Compound & Space group & Case & Theory & Remark & Theoretical bandgap [eV] & measured \\
\hline
trigonal Al$_3$P$_2$As & P3m1 & sheared by +1.12% between the [11$\bar{2}$0] and [1$\bar{1}$00] axes & PBE+D3 & - & 1.27 & - \\
Pd3PtGe2Si2 & Pm & - & DFT-PBE & - & 0.00 & - \\
monoclinic WMo$_3$S$_8$ & Cm & - & HSE06@PBE & doubtful: the k-points may have missed a band edge, or a crossing of bands & 1.31 & - \\
orthorhombic GeSiO$_4$ & Cmmm & sheared by +1.12% between the [001] and [100] axes & DFT-r2SCAN & - & 4.06 & - \\
CdZnSe2 & R3m & +2% biaxial strain in the (0001) plane, other dimensions held & HSE06@PBE & - & 1.61 & unstrained CdZnSe2 (alloy, F-43m): band gap = 2.1 eV (experimental value quoted from Adachi's 2009 compilation) \\
CoAl7 & Pmmm & +0.5% biaxial strain in the (001) plane & DFT-PBEsol & - & 0.00 & - \\
cubic antiperovskite Cu3AgN & - & - & DFT (LDA) & - & 0.00 & - \\
magnesium oxide & - & (001) plane strained biaxially by +3%, remaining dimensions unchanged & HSE06@PBE & - & 5.87 & unstrained MgO (Fm-3m): band gap = 7.8 eV \\
tetragonal Pt$_8$In$_2$As & P4/mmm & - & rev-vdW-DF2 & - & 0.00 & - \\
monoclinic Cd$_4$Zn$_2$Se$_3$Te$_3$ & Cm & - & GLLB-SC & - & 1.09 & - \\
rock salt silver chloride & - & sheared by +4.5% between the [001] and [110] axes & GW (G0W0@PBE) & - & 2.08 & unstrained AgCl (Fm-3m): band gap = 3.2 eV (indirect) \\
trigonal LaSbIn$_2$O$_6$ & P$\bar{3}$m1 & - & DFT (LDA) & - & 0.83 & - \\
In7AlAs8 & Pmm2 & +1.5% biaxial strain in the (001) plane & DFT-HSE06 & - & 0.50 & - \\
hexagonal SiGe & P$\bar{6}$m2 & - & GW (G0W0@PBE) & - & 0.81 & Si0.5Ge0.5 (alloy, amorphous): optical gap = 1.45 eV (film, hydrogenated a-Si,Ge:H, about 50 at.% Ge, glow discharge, Tauc plot) \\
CrAsSe$_4$ & - & free-standing 2D crystal, -1.5% equibiaxial in-plane strain & HSEsol & - & 0.00 & - \\
ferruccite (sodium fluoroborate) & Cmcm & (100) plane strained biaxially by +1%, remaining dimensions unchanged & HSE06@PBE & - & 10.23 & - \\